Within r2SCAN meta-GGA, Ni12Pt3Al (space group P4/mmm) is found to have a volume of 11.7 Å³/atom.

Ti3AlB4 (space group Pmmm) was studied in r2SCAN meta-GGA, where its volume equals 10.2 Å³/atom.

Rb3La3HfTe8 (space group R-3m) was studied in r²SCAN+rVV10, where its volume equals 41.4 Å³/atom.

AlB2-type calcium disilicide was studied in r2SCAN meta-GGA, where its volume equals 20.4 Å³/atom. As measured, CaSi2 (P-3m1) has a volume of 22.25 Å³/atom (diffraction).

Within r2SCAN meta-GGA, TlPuF4 (space group P4/mmm) is found to have a volume of 17.8 Å³/atom.

TlTaPS5 (space group C2/m) was studied in r²SCAN+rVV10, where its volume equals 24.3 Å³/atom.

BaAg2Sn (space group R-3m) was studied in r2SCAN meta-GGA, where its volume equals 28.6 Å³/atom.

Within r2SCAN meta-GGA, BaNdReN4 (space group P21/m) is found to have a volume of 18.4 Å³/atom.

Within r²SCAN+rVV10, Ho2Te5 (space group Cmcm) is found to have a volume of 29.1 Å³/atom.

Within r2SCAN meta-GGA, BaNb3O7N (space group Cm) is found to have a volume of 15.0 Å³/atom.

SrAgAl (space group Pnma) was studied in r2SCAN meta-GGA, where its volume equals 24.7 Å³/atom.

Within r2SCAN meta-GGA, Ra2CaWO6 (space group Fm-3m) is found to have a volume of 15.4 Å³/atom.

Within r2SCAN meta-GGA, FeGaGe (space group Fddd) is found to have a volume of 14.3 Å³/atom.

Within r2SCAN meta-GGA, Y2Mg3Zn2 (space group C2/m) is found to have a volume of 23.1 Å³/atom.

Th6Mn23-type Zr6Fe23 was studied in r2SCAN meta-GGA, where its volume equals 14.0 Å³/atom. As measured, Zr6Fe23 (Fm-3m) has a volume of 13.77 Å³/atom (diffraction).

ScTi2Fe9 (space group R-3m) was studied in r2SCAN meta-GGA, where its volume equals 13.5 Å³/atom.

Ba4Sn3MoO12 (space group I4/mmm) was studied in r²SCAN+U, where its volume equals 14.0 Å³/atom.

CuSn4 (space group P4/mmm) was studied in r2SCAN meta-GGA, where its volume equals 24.9 Å³/atom.

Within r2SCAN meta-GGA, Ti4Co8Ga3Ge (space group R-3m) is found to have a volume of 12.3 Å³/atom.

Within r²SCAN+U, LiBiCoF6 (space group P-31c) is found to have a volume of 12.9 Å³/atom.

TlICl2 (space group P63/mmc) was studied in r²SCAN+rVV10, where its volume equals 41.9 Å³/atom.

Within r2SCAN meta-GGA, Ta2Nb5 (space group I4/mmm) is found to have a volume of 18.0 Å³/atom.

Within r2SCAN meta-GGA, Ti9C2N4 (space group P-3c1) is found to have a volume of 11.4 Å³/atom.

Ba4La2Ti3Nb2O18 (space group R-3m) was studied in r2SCAN meta-GGA, where its volume equals 13.3 Å³/atom.